{"compound": "In3AlP2As2", "space_group": "C2", "method": "PBEsol0", "theoretical energy band gap [eV]": 1.85}
{"compound": "cubic InP", "space_group": "F-43m", "method": "GW (G₀W₀@PBE)", "theoretical energy band gap [eV]": 1.04, "experiment": "band gap 1.35 eV (cubic (-43m))"}
{"compound": "γ′-Cu3Al", "system": "(010) plane strained biaxially by +1%, remaining dimensions unchanged", "method": "DFT-LDA", "theoretical energy band gap [eV]": 0.00}
{"compound": "rhombohedral ordered Cd0.25Zn0.75O", "space_group": "R3m", "system": "-0.75% biaxial strain parallel to (0001)", "method": "r2SCAN meta-GGA", "theoretical energy band gap [eV]": 0.48, "experiment": "Cd0.25Zn0.75O (alloy, P63mc): band gap 2.46 eV (film, near-band-edge luminescence)"}
{"compound": "rhombohedral RuIrSi4", "space_group": "R-3m", "method": "r2SCAN meta-GGA", "theoretical energy band gap [eV]": 0.00}
{"compound": "SnS2", "space_group": "I-42d", "method": "r2SCAN meta-GGA", "theoretical energy band gap [eV]": 2.03, "experiment": "SnS2 (hexagonal, P-3m1): band gap 2.22 eV (300 K)"}
{"compound": "GaAl2BN4", "space_group": "Pmm2", "system": "at 8 GPa", "method": "r2SCAN meta-GGA", "theoretical energy band gap [eV]": 2.22}
{"compound": "orthorhombic Ag2PbGeSe4", "space_group": "Ama2", "system": "constrained to the Ag2PbGeS4 lattice", "method": "HSE06@PBE", "theoretical energy band gap [eV]": 1.23}
{"compound": "LiAgS", "space_group": "F-43m", "method": "HSE06 hybrid DFT", "theoretical energy band gap [eV]": 1.64}
{"compound": "In2Ga2P2SbAs", "space_group": "P1", "method": "DFT-LDA", "theoretical energy band gap [eV]": 0.00}
{"compound": "Hf3N4", "space_group": "Fd-3m", "method": "DFT-LDA", "theoretical energy band gap [eV]": 0.79, "experiment": "Hf3N4 (cubic Th3P4 type, I-43d): band gap 1.8 eV (nearly direct; spectroscopy combined with theory, soft X-ray spectroscopy)"}
{"compound": "Hf3VCN3", "space_group": "Amm2", "system": "+4.5% shear strain between [010] and [001]", "method": "DFT (PBE)", "theoretical energy band gap [eV]": 0.00}
{"compound": "wurtzite AlAs", "space_group": "P63mc", "method": "RPBE+D3", "theoretical energy band gap [eV]": 1.78, "experiment": "AlAs (F-43m): band gap 2.17 eV (300 K, indirect)"}
{"compound": "tetragonal SrSbP", "space_group": "P4/nmm", "system": "+2.4% biaxial strain parallel to (001)", "method": "DFT-LDA", "theoretical energy band gap [eV]": 0.00}
{"compound": "rock-salt NaH", "system": "-1% biaxial strain parallel to (001)", "method": "DFT (PBE)", "theoretical energy band gap [eV]": 3.81}
{"compound": "rhombohedral KBiO2", "space_group": "R-3m", "method": "DFT (PBEsol)", "theoretical energy band gap [eV]": 0.86}
{"compound": "monoclinic ordered Ta1.5Nb0.5O5", "space_group": "Pm", "system": "-1.2% biaxial strain parallel to (010)", "method": "HSE06@PBE", "theoretical energy band gap [eV]": 3.58}
{"compound": "tetragonal MgLa2O4", "space_group": "I4/mmm", "method": "HSE06@PBE", "theoretical energy band gap [eV]": 4.20}
{"compound": "orthorhombic TiAl2N3", "space_group": "Cmcm", "method": "r2SCAN meta-GGA", "theoretical energy band gap [eV]": 0.00}
{"compound": "orthorhombic PbMoCSn", "space_group": "Pmm2", "method": "r2SCAN meta-GGA", "theoretical energy band gap [eV]": 0.00}
{"compound": "rhombohedral ordered PbS0.5Se0.5", "space_group": "R-3m", "method": "DFT (PBE)", "theoretical energy band gap [eV]": 0.25, "experiment": "PbS0.5Se0.5 (alloy, Fm-3m): band gap 0.33 eV (300 K)"}
{"compound": "rhombohedral Sc2FeBiO6", "space_group": "R3", "method": "DFT (PBE)", "theoretical energy band gap [eV]": 0.88}
{"compound": "wurtzite ZnTe", "system": "(0001) plane strained biaxially by +2.4%, remaining dimensions unchanged", "method": "HSE06 hybrid DFT", "theoretical energy band gap [eV]": 1.57, "experiment": "ZnTe (P63mc): band gap 2.3 eV (nanostructure, micro-photoluminescence of single nanowires at room temperature)"}
{"compound": "orthorhombic Cd2ZnSTe2", "space_group": "Imm2", "system": "-2% biaxial strain parallel to (001)", "method": "HSE06@PBE", "theoretical energy band gap [eV]": 1.42}